Sr₄In₂PN (space group Amm2) (+2% strain along [100], no Poisson relaxation) was studied in r2SCAN (remark: doubtful: the average over energy may be far from the value at the Fermi level itself, and can even change the other way), where its DOS near EF (about ±0.2 eV) equals 0.462 states/eV per atom.
PbSi₃Ge₄ (space group Amm2) was studied in PET-OMat-S+D3(BJ) (machine-learned potential), where its atomic volume equals 24 Å3/atom.
Zn₃CdS₂SeTe (space group Cm) was studied in LDA, where its calculated energy gap equals 0.3 eV.
Within rev-vdW-DF2, Mo2S3Se (space group P3m1) is found to have an atomic volume of 18 Å3/atom.
Hf3TiO8 (space group P4/mmm) was studied in PBEsol, where its atomic volume equals 10 Å3/atom.
Sn5MgS6 (space group P4mm) was studied in rev-vdW-DF2, where its calculated energy gap equals 0.2 eV.
Within PBE, BiCu (space group P6₃/mmc) is found to have a DOS near EF (about ±0.2 eV) of 0.417 states/eV per atom and a mean Fermi speed of 8.581 10⁵ m/s.
Al (space group Fm3̄m) (at a pressure of 12 GPa) was studied in r2SCAN, where its atomic volume equals 14 Å3/atom. Experiment gives Al (Fm-3m) at ambient pressure a volume of 16.41 Å³/atom (diffraction).
PdNiSi (space group P3m1) (+1% uniaxial deformation along [11̄00]) was studied in r2SCAN (remark: doubtful: it relaxed to a cell whose proportions differ from the given one's by over 8%), where its atomic volume equals 13 Å3/atom.
wurtzite AlP was studied in GW (G₀W₀@LDA), where its calculated lowest direct band-gap energy E_dir equals 3.225 eV. As measured, AlP (F-43m) has a smallest direct gap of 3.6 eV (298 K, at zone centre).
Mo (space group Im3̄m) was studied in PW91, where its DOS near EF (about ±0.2 eV) equals 0.621 states/eV per atom and its mean Fermi speed equals 8.079 10⁵ m/s.
NbW₃Se₈ (space group Imm2) (at a pressure of 4 GPa) was studied in GFN1-xTB (tight binding), where its DOS near EF (about ±0.4 eV) equals 0.304 states/eV per atom.
Within r2SCAN, Ir₂PtPdSi₄ (space group Pm) (+1.6% biaxial strain parallel to (001)) is found to have an atomic volume of 15 Å3/atom.
Within PBE, Cs2Pb2Br3I3 (space group Pmmm) (at 1 GPa) is found to have an effective mass of electrons of 0.13 m0.
Ba2AsNbO6 (space group P4/mmm) was studied in MACE-MPA-0 (machine-learned potential) (remark: without LO-TO splitting), where its ω_max(Γ) equals 608 cm^-1.
Within optB88-vdW, WMoS4 (space group Pmma) (at 3 GPa) is found to have a direction-averaged hole mass mh (harmonic mean) of 0.595 m0.
Within LDA, Zn₆S₃SeTe₂ (space group Pmm2) is found to have a calculated energy gap of 1.1 eV.
Within HSEsol, In3GaAs4 (space group P-43m) is found to have a calculated energy gap of 0.2 eV. Measurements on In3GaAs4 (alloy, F-43m) find a band gap of 0.57 eV (13 K, photoluminescence).
Cs₂SeBr₆ (space group Fm3̄m) (+1% biaxial strain parallel to (001)) was studied in PBEsol, where its static εr equals 8.
CeOSe (space group F4̄3m) was studied in MACE-MPA-0 (machine-learned potential), where its enthalpy of formation equals -2.0 eV per atom.
Within PBEsol, Al₂S₃ (space group Cc) is found to have a calculated energy gap of 2.8 eV. As measured, Al2S3 (α, P61) has a band gap of 4.1 eV (300 K).
Within PBEsol, HfNiGeSi (space group Pmn2₁) ((010) in-plane biaxial strain of +2.4%, no out-of-plane cell relaxation) is found to have a DOS near EF (about ±0.2 eV) of 0.390 states/eV per atom, a strain energy per atom of 15.14 meV/atom and a direction-averaged in-plane stress σip (positive for tension) of 6.522 GPa.
Mg6FeNiO8 (space group Fm-3m) was studied in PBE (remark: not the ground state), where its largest single-site spin moment (m_max) equals 3.417 μB.
Within LDA, WTiO₄ (space group Cmmm) is found to have a unit-cell edge length a of 6.572 angstrom, a lattice constant b of 6.790 angstrom, a c of 2.815 angstrom, a mass density of 7.816 g/cm³, a mean nearest-neighbour distance of 1.953 angstrom and a shortest W nearest-neighbour distance of 1.940 angstrom.
Pb2ZrNbO6 (space group Fm-3m) (+0.75% shear strain between [110] and [001]) was studied in AM05, where its DOS near EF (about ±0.2 eV) equals 0.368 states/eV per atom.
MgGeO₂ (space group P4mm) was studied in PBE0@PBE, where its calculated energy gap equals 2.9 eV.
Within PBE, In₂Al₂BN₅ (space group R3m) (at a pressure of 6 GPa) is found to have a volume strain εV of -3.438 %.
Ba₂ZrSnO₆ (space group P4/mmm) was studied in rigid-ion Morse (force field), where its K0 equals 167 GPa.
Ga₅P₂As₃ (space group R3m) (+0.75% uniaxial deformation along [112̄0]) was studied in PBEsol, where its effective mass of electrons equals 0.06 m0.
Cd₃P₂ (space group P3̄m1) was studied in r2SCAN+D3(BJ), where its DOS near EF (about ±0.2 eV) equals 0.112 states/eV per atom.
In₂GaAlO₆ (space group Cm) (strained +2.25% in shear between [100] and [010]) was studied in optB88-vdW, where its calculated energy gap equals 1.1 eV.
Cs₂SnPCl (space group P6̄m2) was studied in PET-OMat-S (machine-learned potential), where its atomic volume equals 43 Å3/atom.